{"compound": "SiS2-type BeCl2", "system": "under biaxial strain of +1% in the (100) plane", "method": "rVV10", "remark": "without LO-TO splitting", "top zone-centre optical mode [cm⁻¹]": 658}
{"compound": "Cu2SnGeO6", "space_group": "R3, No. 146", "method": "MACE-MPA-0 (machine-learned potential)", "remark": "without LO-TO splitting", "top zone-centre optical mode [cm⁻¹]": 537}
{"compound": "Mg2SiO4", "space_group": "P-3m1, No. 164", "system": "+2% [0001] uniaxial strain", "method": "GGA-PBEsol", "remark": "without LO-TO splitting", "top zone-centre optical mode [cm⁻¹]": 931, "observed": "unstrained Mg2SiO4 (spinel, Fd-3m): highest zone-centre phonon 837 cm⁻¹ (powder, micro-Raman)"}
{"compound": "AlB2-type TiB2", "space_group": "P6/mmm, No. 191", "system": "pressure: 16 GPa", "method": "GGA-PBEsol", "remark": "without LO-TO splitting", "top zone-centre optical mode [cm⁻¹]": 964}
{"compound": "PbMgSSe", "space_group": "P3m1, No. 156", "method": "PET-MAD-S 1.6 (machine-learned potential)", "remark": "without LO-TO splitting", "top zone-centre optical mode [cm⁻¹]": 326}
{"compound": "Cs2PdCl6", "space_group": "Fm-3m, No. 225", "method": "r²SCAN", "remark": "without LO-TO splitting", "top zone-centre optical mode [cm⁻¹]": 329, "observed": "highest zone-centre phonon 338 cm⁻¹ (powder, far-infrared ATR peak)"}
{"compound": "NaLaSn2O6", "space_group": "P4/mmm, No. 123", "method": "MACE-MPA-0 (machine-learned potential)", "remark": "without LO-TO splitting", "top zone-centre optical mode [cm⁻¹]": 732}
{"compound": "Sr2HfRuO6", "space_group": "I4/m, No. 87", "method": "MACE-MPA-0 (machine-learned potential)", "remark": "without LO-TO splitting", "top zone-centre optical mode [cm⁻¹]": 730}
{"compound": "Fe2GaP", "space_group": "P2_1, No. 4", "method": "PET-OMat-S (machine-learned potential)", "remark": "without LO-TO splitting", "top zone-centre optical mode [cm⁻¹]": 429}
{"compound": "ordered Ta0.5Nb0.5Sb", "space_group": "Imm2, No. 44", "method": "PET-MAD-S 1.6+D3(BJ) (machine-learned potential)", "remark": "without LO-TO splitting", "top zone-centre optical mode [cm⁻¹]": 247}
{"compound": "ordered W0.5Mo0.5", "space_group": "P4/mmm, No. 123", "system": "lattice fixed to that of WRu", "method": "GGA-PBE", "remark": "without LO-TO splitting", "top zone-centre optical mode [cm⁻¹]": 254}
{"compound": "rocksalt PbSe", "system": "under biaxial strain of -1% in the (001) plane", "method": "revTPSS", "remark": "without LO-TO splitting", "top zone-centre optical mode [cm⁻¹]": 71, "observed": "unstrained PbSe (Fm-3m): zone-centre TO phonon 44 cm⁻¹ (300 K)"}